First-principles data

Crystal & Space group & System & measured & Functional & Remark & Result \\
\hline
baddeleyite-type NbNO & - & (010) biaxial strain, ε = +1.5% & unstrained NbNO (P21/c): volume 10.65 Å³/atom (diffraction) & AM05 & - & volume 10.7 Å³/atom \\
KTlS$_5$ & No. 8 & - & - & HSE06 & - & calculated band gap 2.33 eV \\
GeAs$_2$S$_2$Te$_2$ & No. 160 & - & - & r2SCAN+rVV10 & without LO-TO splitting & highest zone-center phonon frequency 274 cm-1 \\
TeS & No. 1 & - & - & PET-OMat-S+D3(BJ) (machine-learned potential) & - & volume 26.4 Å³/atom \\